DFT results

We ran DD-RSH-CAM with spin-orbit coupling on HfSi$_2$O$_6$ (space group C2/c, No. 15) and found that its computed E$_g$ is 9.8 eV.
We ran r²SCAN on cubic perovskite LaInO$_3$ and found that its mass per unit volume is 7.09 g/cm3, its formation energy ΔE$_{cp}$ relative to the most competing phases is 288 meV per atom and its E$_{coh}$ is 5.48 eV atom⁻¹.
We ran HSE06+D3 on Li$_2$SrGeS$_4$ (space group I-42m, No. 121) and found that its total magnetic moment per atom is 0.0 Bohr magnetons per atom.
When CaIn$_3$ (211) (space group Pm-3m, No. 221) is calculated with r2SCAN+rVV10, the E$_{vac}$ − E$_F$ is 3.6 eV.
When hexagonal YInO$_3$ (space group P6$_3$cm, No. 185) is calculated with the study of doping limits (r2SCAN, against HSE06's band edges), the upper limit of the Fermi level under n-type doping, measured down from the CBM is -0.87 eV, the E$_{pin}$(p-type) − E$_{VBM}$ is 0.94 eV and the lesser of the p-type doping limit above E$_V$ and the n-type doping limit below E$_C$ is -0.87 eV.
We ran the study of adsorption in HSE06+D4 (starting from r2SCAN+rVV10's structures) on the (110) surface of ZnBeTe2 (space group I-42d) (slab: large) and found that its energy of adsorption of H$_2$O from the D4-corrected HSE06 hybrid functional is -1.17 eV.
We ran HSE06 on YAgW$_2$O$_8$ (space group C2/m, No. 12) and found that its computed minimum direct energy gap is 4.53 eV and its computed band gap with SOC is 4.43 eV.
We ran r²SCAN on Pd$_5$Sn$_2$ (space group Ibam, No. 72) and found that its V/N is 17 A^3/atom.
When VSe (space group Fm-3m, No. 225) (spin-paired calculation) is calculated with r²SCAN, the V/N is 16 A^3/atom. In the lab, VSe (P63/mmc) shows a volume of 16.59 Å³/atom (diffraction).
When the (110) surface of Hg7AuIn32Se24 (space group P1) is calculated with r2SCAN+rVV10 (remark: perhaps lowered by a distortion), the surface energy γ is 0.5 J m-2.
When the (100) surface of Li2SnSiS4 (space group I-42m) is calculated with r²SCAN, the surface energy γ is 0.4 J m-2.
We ran r2SCAN+rVV10 on β-Al$_2$TiO$_5$ (space group Cmcm, No. 63) and found that its conduction-band density of states effective mass is 2.90 mₑ, its valence-band DOS effective mass is 1.30 mₑ, its smallest splitting between the lowest and next conduction bands near the conduction band minimum is 0.00 eV, its smallest principal value of the conduction-band effective mass tensor is 1.81 mₑ, its effective electron mass m$_n$* in the direction of largest mass is 4.21 mₑ and its magnitude of the exchange splitting of the conduction band edge is 0.00 eV.
We ran r2SCAN+rVV10 with the RPA's correction on a neutral Zn monovacancy (VZn) in chalcopyrite ZnSiAs$_2$ and found that its RPA-corrected zinc vacancy formation energy is 2.65 eV.
We ran r²SCAN on MoGe$_2$ (11-20) (space group P6$_2$22, No. 180) and found that its surface energy γ is 1.4 J m-2.
When the (301) facet of lautite (CuAsS) (space group Pnma, No. 62) is calculated with the study of adsorption in HSE06+D4 (starting from r2SCAN's structures), the energy of adsorption of sulfur from D4-corrected HSE06 is 0.07 eV.
When Ta$_2$CrB$_2$ (110) (space group P4/mbm, No. 127) (spin-paired calculation) is calculated with r²SCAN, the surface energy γ is 4.0 J m-2.
We ran r2SCAN+rVV10 on SrCaCu (010) (space group Cmcm, No. 63) and found that its surface energy γ is 0.5 J m-2.
We ran r²SCAN on PdBe$_3$ (001) (space group I4/mmm, No. 139) and found that its surface energy γ is 2.1 J m-2.
We ran HSE06 with spin-orbit coupling on Tl5Nb2S4Br9 (space group Immm) and found that its minimum direct gap minus fundamental gap from HSE06 with spin-orbit coupling is 0.04 eV and its decrease in the HSE06 bandgap on including SOC is 0.05 eV.
We ran r²SCAN on MgIn$_2$S$_4$ (space group P4$_1$22, No. 91) and found that its high-frequency dielectric constant ε$_∞$ (r2SCAN) is 6.17.
We ran PBEsol on TiTa$_8$ (101) (space group I4/mmm, No. 139) and found that its E$_{vac}$ − E$_F$ is 3.9 eV.
We ran r²SCAN on Bi$_{16}$Sn$_{15}$RuO$_{56}$ (space group P-1, No. 2) (remark: the magnetic order is undecided) and found that its site magnetic moment (max.) is 1.16 Bohr magnetons and its magnetic polarization J is 0.02 T.
When Co$_3$In$_2$O$_8$ (space group C2/m, No. 12) is calculated with PBEsol, the B$_0$ is 191 GPa.
We ran r²SCAN on Ca$_6$TiO$_8$ (100) (space group Fm-3m, No. 225) (remark: from the mean of two faces 0.4 eV apart) and found that its semi-local DFT electron affinity (EA) is 0.87 eV and its ionization potential (semilocal DFT) is 4.90 eV.